Compound, Symmetry, System, expt., Method, Remark, Result
cubic BaSe (barium selenide), Fm-3m, on the lattice of BaTe, -, PBE, -, polycrystalline Poisson's ratio ν (Hill average) 0.150; polycrystalline longitudinal elastic wave velocity vl 2.842 km s⁻¹; transverse acoustic velocity vT in polycrystalline form 1.824 km s⁻¹; Debye temperature from elastic constants 168.3 K
trigonal ScYN2, P3m1, -, -, r²SCAN, -, hole effective mass mh* harmonically averaged over directions 0.460 m_e
monoclinic GeSi3O8, C2/m, -, -, r²SCAN, -, hole effective mass mh* harmonically averaged over directions 1.276 m_e
monoclinic ZrHfCN, Cm, +3% biaxial strain in the (010) plane, -, PBEsol, -, density of states within about 0.2 eV of the Fermi energy 0.265 states/eV per atom
trigonal GaAlN2, P3m1, +1.5% uniaxial strain along [1-100], -, PBEsol, without LO-TO splitting, highest phonon wavenumber at q = 0 (without LO–TO splitting) 695 cm^-1
orthorhombic Mo3WSe8, Imm2, -, -, rev-vdW-DF2, doubtful: two programs disagree under rev-vdW-DF2, hole effective mass mh* harmonically averaged over directions 0.978 m_e
tetragonal IrPtAgAl, P4mm, on the lattice of CoPtAgAl, -, SCAN, -, theoretical Eg 0.00 eV
tetragonal Ca2MoFeSi2, P-4m2, -, -, optB88-vdW, doubtful: it includes the strain energy of another functional's geometry, ΔEf -0.33 eV per atom
cubic scandium oxide, Ia-3, -, volume = 11.80 Å³/atom (diffraction), PBE, -, volume per atom 12.2 Å^3/atom
lanthanum zirconate pyrochlore, -, -1% uniaxial strain along [110], -, LDA, -, theoretical Eg^dir 3.817 eV
rhombohedral Mg2SnGeO6, R3, -, -, MACE-MPA-0 (machine-learned potential), -, lowest zone-center optical phonon frequency (negative if imaginary) 194.8 cm^-1
Au4Pb2P3Sb, Cm, +1% uniaxial strain along [100], -, PBE, -, theoretical Eg 0.00 eV